## PbTi2SnO6 in #38, neutral hydrogen interstitial (H_i), relative to the pure elements, supercell of 30 atoms
DFT-LDA results
remark: doubtful: it includes the strain energy of another functional's geometry
ΔEf: 0.67 eV

## Mg2GeSe4 in #121
evGW0@r²SCAN results
calculated widest DOS gap near the Fermi level EF: 3.661 eV
calculated gap between the highest occupied and lowest unoccupied levels: 3.661 eV
experiment: Mg2GeSe4 (orthorhombic, Pnma): band gap 2.02 eV (single crystal)

## ZrRu in #63
BLYP results
E_f: -0.62 eV/atom
experiment: ZrRu (Pm-3m): formation enthalpy -137 kJ/mol (calorimetry)

## ordered In0.375Ga0.625P0.25Sb0.75 in #25, neutral phosphorus vacancy (V_P) (next to 4 Ga), 32 atoms per supercell
r2SCAN meta-GGA results
average nearest-neighbor outward relaxation at the defect site: -0.025 Å
maximum displacement of a host atom from its unrelaxed position: 1.012 Å

## TiIrPt in P63/mmc, (11-20) surface, 8.7 Å film
vdW-DF3-opt2 results
remark: doubtful: it includes the strain energy of another functional's geometry
surface energy σ: 2.19 J/m²

## scheelite-type ZrGeO4, (101) slab, d_slab = 4.4 Å
DFT (PBEsol) results
ionisation energy: 7.06 eV

## Cd3ZnS3Te in Cm, (010) surface, 8.3 Å film
DFT-LDA results
remark: doubtful: it includes the strain energy of another functional's geometry
surface energy σ: 0.38 J/m²

## ramsdellite TiO2 in Pnma, Ni substituting for Ti, 1 in 8
HSE06 hybrid DFT results
calculated widest DOS gap near the Fermi level EF: 2.597 eV
calculated gap between the highest occupied and lowest unoccupied levels: 2.597 eV
experiment: undoped TiO2 (phase not stated): band gap 3.1 eV (approximate)

## BaNbAs in #129
r2SCAN meta-GGA results
lattice parameter a: 4.056 Å
unit-cell edge length c: 11.18 Å

## Ca4TiN4 in #2, bismuth atom occupying a titanium lattice site (Bi_Ti), 1 of 4 replaced
optB88-vdW results
remark: doubtful: it includes the strain energy of another functional's geometry
energy of substitution: 6.98 eV

## RbLi2AcBiSb in C2/m
DFT (PBEsol) results
remark: doubtful
static dielectric constant ε0: 20.0

## MgPb2SSe2 in #156
PET-OMat-S (machine-learned potential) results
elastic stiffness constant C44: 33.93 GPa
Hill-averaged Poisson ratio: 0.282
polycrystalline longitudinal elastic wave velocity vl: 3.507 km s⁻¹
S-wave velocity of the polycrystalline material: 1.932 km s⁻¹
Debye temperature (elastic): 216.9 K

## MnFe2F8 in #121
r2SCAN meta-GGA results
remark: not the ground state
E_f: -2.63 eV/atom

## FeCoRh2As4 in #9
optPBE-vdW results
DOS within ~0.4 eV of EF: 0.498 states/eV per atom

## ordered CdSe0.375Te0.625 in #8, neutral cadmium vacancy (V_Cd) (site 4 of 5), relative to the pure elements, supercell of 32 atoms
DFT (PBEsol) results
ΔEf: 2.62 eV

## MgRh2Si in #225, (110) slab, d_slab = 8.4 Å
r2SCAN meta-GGA results
electron work function: 4.38 eV

## BaNi3Zn2 in #191, gallium atom occupying a zinc lattice site (Ga_Zn), 25% Ga doping
HSE06 hybrid DFT results
DOS within ~0.4 eV of EF: 0.341 states/eV per atom

## RbNaPb2SbAs in Cm
DFT (PBEsol) results
atomic volume: 33.5 Å³ per atom

## MoSn5 in I4/mcm
DFT (PBEsol) results
DOS within ~0.4 eV of EF: 0.278 states/eV per atom
shear modulus (VRH average): 48.10 GPa
VRH-averaged elastic modulus E: 121.0 GPa
elastic stiffness constant C11: 147.2 GPa
elastic stiffness constant C12: 39.03 GPa
elastic stiffness constant C13: 49.20 GPa

## rhombohedral BaTiO3 in #160
r2SCAN meta-GGA results
lattice parameter a: 5.677 Å
unit-cell edge length c: 6.981 Å
experiment: a = 5.654, c = 6.954 Å (diffraction)

## InSb2Te2Se2 in #10
DFT-LDA results
DOS within ~0.4 eV of EF: 0.353 states/eV per atom

## Pb2Cd2SSe3 in P1, neutral Cd vacancy (next to 2 S and 2 Se), 32-atom cell, from the pure elements
DFT (PBEsol) results
ΔEf: 2.87 eV

## RhAl3 in P42/mnm, neutral Rh-on-Al antisite (8-fold site), 32-atom cell
HSE06 hybrid DFT results
DOS within ~0.4 eV of EF: 0.177 states/eV per atom

## CoCuAl in #156
BLYP results
DOS within ~0.4 eV of EF: 0.828 states/eV per atom
spin polarization near EF: -44.77 %
maximum local spin moment: 1.125 Bohr magnetons

## Fe4PtPd2Ni3 in #99
DFT (PBEsol) results
magnetization M: 1.37 Bohr magnetons per atom

## Ca2Pd2Ga in #15, (010) slab, d_slab = 8.5 Å
r2SCAN meta-GGA results
DOS within ~0.2 eV of EF: 0.505 states/eV per atom

## Nb2Co3Zn2 in R-3m, (11-20) surface, 10.5 Å film
DFT (PBEsol) results
magnetization M: 0.07 Bohr magnetons per atom

## TiPdSi in Pnma, (001) surface, 14.7 Å film
HISS results
remark: doubtful
electron work function: 4.02 eV

## anti-CdI2-type Ti2O in P-3m1, P substituting for O, 1 in 9
HSE06 hybrid DFT results
DOS within ~0.4 eV of EF: 0.257 states/eV per atom

## HfTi2Ru2NiGa2Al in Amm2
r2SCAN meta-GGA results
crystallographic density Dx: 8.579 g/cc
mean nearest-neighbor separation: 2.532 Å
lattice parameter a: 3.144 Å
lattice parameter b: 12.35 Å
unit-cell edge length c: 6.993 Å
average bond length from Ti to its 13 closest atoms: 2.854 Å

## In3BiSe in P21/m, (100) surface, 19.5 Å film
PET-MAD-S 1.6 (machine-learned potential) results
surface energy σ: 0.51 J/m²

## In6Se3S2 in #12, neutral selenium vacancy (V_Se) (6-fold site), relative to the pure elements, supercell of 33 atoms
r2SCAN meta-GGA results
ΔEf: 2.48 eV